Calculated properties

Formula	Symmetry	Case	Method	Remark	Result	measured
Al2AsBi	P3m1	-	LDA+SOC	without LO-TO splitting	highest-frequency Γ mode without LO–TO splitting 345 1/cm	-
CuAgCl2	P-4m2	-	SevenNet-0+D3(BJ) (machine-learned potential)	without LO-TO splitting	highest-frequency Γ mode without LO–TO splitting 235 1/cm	-
EuSrO2	P2/m	+2.4% uniaxial strain along [001]	PET-OMat-S (machine-learned potential)	-	energy difference ΔE with respect to the unstrained lattice 4.199 meV per atom; σ_uniaxial (tensile > 0) 3.320 GPa	-
Ir3PdGeSi3	Pm	-	r²SCAN	-	DOS within ~0.2 eV of EF 0.207 states/eV per atom	-
Li5In4	P-3m1	+2.4% uniaxial strain along [11-20]	PET-OMAD-S (machine-learned potential)	-	energy difference ΔE with respect to the unstrained lattice 1.397 meV per atom; σ_uniaxial (tensile > 0) 1.020 GPa	-
Cu2MnBr6	-	sheet, +3% biaxial strain in its plane	LDA	-	conduction band minimum below the vacuum level 5.92 eV	-
Zn6S4TeSe	R3	-	GLLB-SC	-	theoretical energy band gap 2.63 eV	-
AuGaSSe	Pmm2	-	PBE+D3(BJ)	-	V/N 20.5 Å³ per atom	-
InGa2P3	Cc	-	PET-OMAD-S (machine-learned potential)	-	lowest optical phonon frequency at Γ (imaginary shown as negative) 58.84 1/cm	-
Sr2TiRuO6	P4/mmm	+3.6% biaxial strain in the (100) plane	GGA-PBEsol	-	total magnetic moment per atom 0.05 μB per atom	-
ZrC	R3m	-	GGA-PBEsol	-	E_form -0.28 eV atom⁻¹	ZrC (Fm-3m): formation enthalpy = -207.1 kJ/mol, or -1.073 eV/atom (298 K)
Mo4S4SeTe3	P3m1	-	MACE-MPA-0 (machine-learned potential)	doubtful: it includes the strain energy of another functional's geometry	E_form -0.55 eV atom⁻¹	-
Cr2Fe2C	P4/mmm	+1% uniaxial strain along [001]	GGA-PBE	doubtful: the average over energy may be far from the value at the Fermi level itself, and can even change the other way	DOS within ~0.2 eV of EF 0.901 states/eV per atom	-
TaTiW2	P2/m	-	GGA-PBEsol	-	lowest optical phonon frequency at Γ (imaginary shown as negative) 125.1 1/cm	-
AgCu2Ge	F-43m	at 6 GPa	LDA	-	DOS within ~0.2 eV of EF 0.214 states/eV per atom; mean Fermi velocity ⟨vF⟩ 10.67 10⁵ m/s	-
LuTaO4	I4_1/amd	-	GGA-PBEsol	-	V/N 13.8 Å³ per atom	LuTaO4 (P2/c): volume = 11.92 Å³/atom (diffraction)
TiVSnS6	-	2D slab	r²SCAN	-	WF 5.98 eV	-
MgZn2S2Se	P3m1	-	GGA-PBE	-	ΘD (elastic) 312.1 K	-
Ta2TiVC4	C2/m	-2.4% uniaxial strain along [010]	GGA-PBE	-	DOS within ~0.2 eV of EF 0.409 states/eV per atom; energy difference ΔE with respect to the unstrained lattice 9.575 meV per atom; σ_uniaxial (tensile > 0) -12.58 GPa	-
Fe3Co2Ni2	Cm	-	MACE-MPA-0 (machine-learned potential)	-	lowest optical phonon frequency at Γ (imaginary shown as negative) 130.8 1/cm	-
SbI3	P6_3	-	r2SCAN+D3(BJ)	without LO-TO splitting	highest-frequency Γ mode without LO–TO splitting 176 1/cm	SbI3 (R-3): highest zone-centre phonon = 177 cm⁻¹ (powder, Au mode, dispersed in Nujol, infrared absorption)
ordered Hf0.75Ti0.25N	R-3m	+1.6% biaxial strain in the (10-10) plane	GGA-PBE	-	lattice strain perpendicular to the (10-10) planes -1.064 %	-
CdMnS2	Cm	-1.2% uniaxial strain along [100]	GGA-PBE	-	unit-cell edge length a 6.884 Å; lattice parameter b 4.097 Å; cell parameter along the c axis 7.027 Å; volumetric mass density 4.091 g/cm³; mean nearest-neighbour distance 2.433 Å; shortest Cd–neighbor distance in the first coordination shell 2.535 Å	-
GeC	R-3m	-	GGA-PBE	-	V/N 12.8 Å³ per atom	-
hcp Ag	-	-	r²SCAN	-	V/N 17.4 Å³ per atom	volume = 17.81 Å³/atom (diffraction)
hcp Fe	P63/mmc	at 6 GPa	WC	-	DOS within ~0.2 eV of EF 1.150 states/eV per atom; mean Fermi velocity ⟨vF⟩ 3.790 10⁵ m/s	-
Mn2SeSO8	Amm2	-	MACE-MPA-0 (machine-learned potential)	-	V/N 13.5 Å³ per atom	-
Mg2ZnO3	P3m1	-0.8% biaxial strain in the (0001) plane	r²SCAN	-	V/N 11.7 Å³ per atom	-
BiSbSe3	R3m	-	HSEsol	-	theoretical direct band gap 0.575 eV	-
W2SSe3	P3m1	+0.75% biaxial strain in the (0001) plane	GFN1-xTB (tight binding)	-	V/N 18.6 Å³ per atom	-
L12 AuCu3	Pm-3m	+1.6% biaxial strain in the (001) plane, other dimensions held	GGA-PBE	-	DOS within ~0.2 eV of EF 0.303 states/eV per atom; energy difference ΔE with respect to the unstrained lattice 5.820 meV per atom; mean biaxial stress (tension positive) 4.226 GPa	-
NaLiSe	F-43m	-0.75% biaxial strain in the (001) plane	GGA-PBE	-	lowest optical phonon frequency at Γ (imaginary shown as negative) 190.0 1/cm; average high-frequency dielectric constant 4.065	-